First-principles data

NiGeO3 (space group R-3, no. 148) by r2SCAN+U and HSE06 → electronic permittivity 4.06, ionic permittivity 6.40, refractive index 2.02, birefringence 0.003, reflectance below the gap 0.113, electronic polarisability 5.81 Å³ per formula unit
YAuTe2 (space group R3m), at 300 K by r2SCAN+rVV10 → lattice thermal conductivity 0.93 W/(m K), isotopically pure lattice thermal conductivity 0.94 W/(m K), lattice thermal conductivity in 100 nm grains 0.62 W/(m K), lattice thermal diffusivity 0.72 mm²/s, isochoric heat capacity 1.30 MJ/(m³ K), heat capacity weighted anharmonic linewidth percent of frequency 6.6
sidorenkite (Na3Mn(CO3)(PO4)) by r2SCAN+U → mean phonon frequency (Na) 184 cm-1, mean phonon frequency (Mn) 193 cm-1, mean phonon frequency (C) 1006 cm-1, mean phonon frequency (P) 641 cm-1, mean phonon frequency (O) 487 cm-1
Ga2Te5 (space group Cmc2_1, no. 36) by r2SCAN+rVV10 and r2SCAN → largest shear thickness coupling k2 21.1 %, largest clamped film e31f 1.34 C/m², largest harvesting figure 3.6 GPa
Ca3Al3TaSi2O14 (space group P321) by r²SCAN → powder d 0.56 pm/V, largest d with pump and harmonic polarised alike 0.81 pm/V, Miller ratio 0.062 pm/V
BaCaTi2N4 (space group P4mm, no. 99) by HSE → electronic permittivity 6.80, refractive index 2.61, birefringence 0.101, reflectance below the gap 0.198, electronic polarisability 18.6 Å³ per formula unit
BaPdRhO6 (space group P312, no. 149), temperature: 600 K by r²SCAN → frequency below which heat is carried in 100 nm grains (50%) 86 cm-1, frequency below which heat is carried in 100 nm grains (90%) 277 cm-1
IrPSe (space group Pca2_1, no. 29) by r²SCAN → mean phonon frequency (Ir) 162 cm-1, mean phonon frequency (P) 383 cm-1, mean phonon frequency (Se) 217 cm-1
BaScSe2F (space group P4/mmm, no. 123), free holes by HSE06 + SOC → Seebeck coefficient at 300 K (doping 1e+18 per cm³) 410 μV/K, Seebeck coefficient at 300 K (doping 1e+19 per cm³) 219 μV/K, Seebeck coefficient at 300 K (doping 1e+20 per cm³) 76 μV/K, Seebeck coefficient at 300 K (doping 1e+21 per cm³) 42 μV/K
BaCaMgSbAs (space group Cmc21) by r2SCAN+rVV10 → highest mode slope 8.0 cm-1/GPa, highest mode Gruneisen parameter 1.17, least Gruneisen parameter of modes from 50 cm-1 0.0, bulk modulus 42 GPa
Co21Ge2B6 (space group Fm-3m, no. 225) by r²SCAN → mean linear thermal expansion (100 K) 6.3 ppm/K, mean linear thermal expansion (200 K) 10.6 ppm/K, mean linear thermal expansion (300 K) 12.3 ppm/K, mean linear thermal expansion (400 K) 13.1 ppm/K, mean linear thermal expansion (500 K) 13.6 ppm/K, mean linear thermal expansion (700 K) 14.1 ppm/K
Fe2(C2O4)(HPO4)2·2H2O (space group P-1, no. 2) by r2SCAN+U+rVV10 → highest phonon frequency 3499 cm-1, highest longitudinal phonon frequency at gamma 3499 cm-1, mean phonon frequency 796 cm-1, Debye temperature of the mean phonon frequency 1527 K, widest phonon gap 1430 cm-1, zero point energy 148.0 meV/atom
Ba2ZrTaS6 (space group P2_1/c, no. 14), conduction-band electrons by r2SCAN + SOC (remark: The undoped crystal's own electrons and holes change the coefficient by 10 μV/K or more up to 10²¹ per cm³ at 300 K, up to 10²¹ at 600 K and up to 10²¹ at 900 K, and the second set's often at heavier doping and lower temperature too. Those values hang on the overlap, and on giving electrons and holes the same relaxation time. r2SCAN can close a real gap. HSE06 gives these bands no gap) → highest power factor over relaxation time (300 K) 2.1 ×10¹⁰ W/(m K² s), highest power factor over relaxation time (600 K) 8.0 ×10¹⁰ W/(m K² s), highest power factor over relaxation time (900 K) 16 ×10¹⁰ W/(m K² s)
GaTaO4 (space group I4_1md, no. 109), free holes by r2SCAN + SOC → Seebeck coefficient at 900 K (doping 1e+18 per cm³) 719 μV/K, Seebeck coefficient at 900 K (doping 1e+19 per cm³) 521 μV/K, Seebeck coefficient at 900 K (doping 1e+20 per cm³) 325 μV/K, Seebeck coefficient at 900 K (doping 1e+21 per cm³) 145 μV/K
KPt2Se3 (space group R-3m) by r2SCAN + SOC (remark: The undoped crystal's own electrons and holes change the coefficient by 10 μV/K or more up to 10¹⁹ per cm³ at 900 K, and the second set's often at heavier doping and lower temperature too. Those values, of which some even have their sign reversed, hang on the gap, and on giving electrons and holes the same relaxation time. r2SCAN usually makes a gap too narrow. HSE06 gives these bands a gap of 1.44 eV) → undoped conductivity over relaxation time (600 K) 0.0017 ×10¹⁸ per Ω m s, undoped conductivity over relaxation time (900 K) 0.058 ×10¹⁸ per Ω m s
La2CuAsS5 (space group Cmc2_1, no. 36) by r²SCAN (remark: has imaginary modes) → most imaginary phonon frequency -77 cm-1, highest phonon frequency 328 cm-1, highest longitudinal phonon frequency at gamma 328 cm-1
LiNO3 (space group R-3c, no. 167) by HSE → electronic permittivity 2.52, refractive index 1.59, birefringence 0.265, reflectance below the gap 0.051, electronic polarisability 3.79 Å³ per formula unit; vs experimental value: refractive index 1.429 (powder, at 589 nm, along c, grain immersion in white light)
LuY3O6 (space group C2) by r²SCAN → electronic permittivity 3.78, ionic permittivity 9.01, refractive index 1.94, birefringence 0.002, reflectance below the gap 0.103, electronic polarisability 16.8 Å³ per formula unit
Sr4Cu2WMoO12 (space group P4/m, no. 83) by r²SCAN → rms displacement along one axis at 0 K (Sr) 0.042 Å, rms displacement along one axis at 0 K (Cu) 0.039 Å, rms displacement along one axis at 0 K (W) 0.027 Å, rms displacement along one axis at 0 K (Mo) 0.031 Å, rms displacement along one axis at 0 K (O) 0.060 Å
PrYbSe3 (space group Cmcm), at 600 K by r2SCAN+rVV10 → lattice thermal conductivity 1.1 W/(m K), isotopically pure lattice thermal conductivity 1.1 W/(m K), lattice thermal conductivity in 100 nm grains 0.90 W/(m K), lattice thermal diffusivity 0.67 mm²/s, isochoric heat capacity 1.56 MJ/(m³ K), heat capacity weighted anharmonic linewidth percent of frequency 3.4
Ba2CdB6O12 (space group R-3, no. 148) by r²SCAN → calculated band gap 5.14 eV; vs experimental value: band gap 4.59 eV (powder, UV-vis-NIR diffuse reflectance)
Cr2AlC (space group R-3m, no. 166) by r²SCAN → mean on site force constant (Cr) 234 N/m, mean on site force constant (Al) 98 N/m, mean on site force constant (C) 280 N/m
MgSnO3 (space group R3c, no. 161), temperature: 600 K by r²SCAN → frequency below which heat is carried in 100 nm grains (50%) 102 cm-1, frequency below which heat is carried in 100 nm grains (90%) 264 cm-1
famatinite-type Cu3SbSe4 by HSE06 + SOC → undoped carriers of each sign (300 K) 4.8e+19 per cm³, undoped carriers of each sign (600 K) 7.5e+19 per cm³, undoped carriers of each sign (900 K) 1.2e+20 per cm³